Calculated properties

Within r2SCAN, tetragonal ruthenium monoaluminide (space group I41/amd) is found to have a volume per atom of 14 Å³/atom. Measurements on RuAl (Pm-3m) find a volume of 13.39 Å³/atom (diffraction). orthorhombic In5Sb3Te3 (space group Pmm2) was studied in PBEsol, where its B0 equals 27 GPa. trigonal MgHg2ZnTe4 (space group P3m1) (+3.38% shear strain between [11-20] and [0001]) was studied in HSE06 (remark: without LO-TO splitting), where its maximum zone-center phonon frequency (no LO-TO splitting) equals 261 cm^-1. monoclinic BaAgAuF6 (space group C2) (+6.75% shear strain between [001] and [010]) was studied in SevenNet-l3i5 (machine-learned potential), where its total energy per atom referenced to zero strain equals 0.559 meV atom⁻¹ and its shear stress τ equals 0.159 GPa. Within PBE0-1/3+SOC, tetragonal YVSe4 (space group I41/a) is found to have a theoretical Eg of 2.1 eV. YVOSe2 (space group C2/m) (at 10 GPa) was studied in PBEsol, where its volume per atom equals 16 Å³/atom. Within HSE06, hexagonal CoMoN2 (space group P63mc) is found to have a volume per atom of 10 Å³/atom. monoclinic Cu2Al2SeS3 (space group C2) was studied in SOGGA, where its volume per atom equals 19 Å³/atom. cubic double perovskite Sr2IrNiO6 was studied in rMGGAC, where its maximum local spin moment equals 1.809 μB. Within r2SCAN, monoclinic ordered Cs0.2K0.8F (space group C2/m) is found to have a theoretical Eg of 6.6 eV. trigonal Ga3Al2BAs6 (space group P3m1) (-0.8% biaxial strain in the (0001) plane) was studied in HSE06, where its frequency of the lowest Γ-point optical mode (negative values denote imaginary frequencies) equals 43.29 cm^-1. Within MS0, tetragonal CuAu2In (space group P4/mmm) is found to have an electronic density of states near the Fermi level (within about 0.2 eV) of 0.286 states/eV per atom and a Fermi velocity averaged over the Fermi surface of 12.17 10⁵ m/s. trigonal MgZn2SeTe2 (space group P3m1) was studied in PBEsol, where its elastic constant C13 equals 29.98 GPa, its elastic constant C33 equals 90.24 GPa, its elastic constant C44 equals 13.79 GPa, its Poisson's ratio (Voigt–Reuss–Hill average) equals 0.329, its polycrystalline longitudinal elastic wave velocity vl equals 3.819 km s⁻¹ and its transverse elastic wave velocity in the polycrystal equals 1.930 km s⁻¹. Within r2SCAN+D3(BJ)-ATM, rhombohedral LaSc3O6 (space group R3) (remark: without LO-TO splitting) is found to have a maximum zone-center phonon frequency (no LO-TO splitting) of 674 cm^-1. Within r2SCAN, tetragonal TaTi3C2N2 (space group P4/mmm) is found to have a volume per atom of 10 Å³/atom. Within PBEsol+SOC, cubic IrCoAl2 (space group Fm-3m) (on the lattice of IrRhAl2) is found to have an electronic density of states near the Fermi level (within about 0.2 eV) of 0.448 states/eV per atom, a maximum local spin moment of 0.207 μB and a largest absolute orbital contribution to an atom's magnetic moment of 0.003 μB. Sr2BaBN3 (space group P4/mmm) was studied in r2SCAN, where its volumetric mass density equals 4.536 g cm⁻³, its mean nearest-neighbour distance equals 2.023 Å, its lattice parameter a equals 3.954 Å, its c lattice constant equals 8.557 Å and its mean Ba-site bond distance (CN = 6) equals 2.840 Å. Mo2WB2 (space group P4/mbm) was studied in HISS+SOC, where its electronic density of states near the Fermi level (within about 0.2 eV) equals 0.376 states/eV per atom. monoclinic CsK3Au2P2 (space group Pm) was studied in TASK, where its theoretical Eg equals 1.7 eV. Within r2SCAN, Ba2CuZn (space group R3m) (at 1.5 GPa) is found to have an electronic density of states near the Fermi level (within about 0.2 eV) of 0.863 states/eV per atom and a Fermi velocity averaged over the Fermi surface of 3.824 10⁵ m/s. Within PBEsol, trigonal ordered Cd0.875Hg0.125S (space group P3m1) is found to have a conduction-band effective mass of 0.10 m_0. Within r2SCAN, tetragonal NiCu2Sn (space group P4/mmm) is found to have a formation energy per atom of 0.0 eV per atom. In the lab, NiCu2Sn (alloy, Fm-3m) shows a formation enthalpy of -56.39 kJ/mol (298 K, tin solution drop calorimetry). K2NaLiCu4Se4 (space group C2/m) was studied in HISS, where its conduction-band effective mass equals 0.19 m_0. triclinic SnPt3S4Se2Te2 (space group P1) was studied in r2SCAN+D3(BJ), where its average nearest-neighbor distance around Sn (CN = 6) equals 2.668 Å. hexagonal tungsten dinitride (space group P-6m2) (+2.4% biaxial strain in the (10-10) plane, other dimensions held) was studied in r2SCAN, where its static relative permittivity equals 14. cubic Sr3PBr3 (space group Pm-3m) was studied in PET-MAD-S 1.6 (machine-learned potential), where its volume per atom equals 34 Å³/atom. Within LDA, orthorhombic Al2NP (space group Pmn21) is found to have a theoretical lowest direct band-gap energy E_dir of 0.198 eV. Nb2W3 (space group R-3m) was studied in HSE06, where its B0 equals 269 GPa. Within r2SCAN, monoclinic ZnPbSn2S2Se2 (space group P2/m) is found to have an average nearest-neighbor distance around Pb (CN = 6) of 2.969 Å and an average nearest-neighbor distance around Zn (CN = 6) of 2.827 Å. Within PET-MAD-S 1.6 (machine-learned potential), tetragonal AgCu2VSe4 (space group P-42m) is found to have a volume per atom of 24 Å³/atom. Within PBEsol, cubic RuPdGaAl (space group F-43m) is found to have an elastic constant C44 of 102.8 GPa, an isotropically averaged Drude plasma energy of 4.938 eV, a ρ0λ averaged over transport directions of 13.78 10⁻¹⁶ Ω m², a Poisson's ratio (Voigt–Reuss–Hill average) of 0.338, a polycrystalline longitudinal elastic wave velocity vl of 5.638 km s⁻¹ and a transverse elastic wave velocity in the polycrystal of 2.792 km s⁻¹. Within PET-OMat-S (machine-learned potential), trigonal CaInP (space group P3m1) is found to have a B0 of 40 GPa.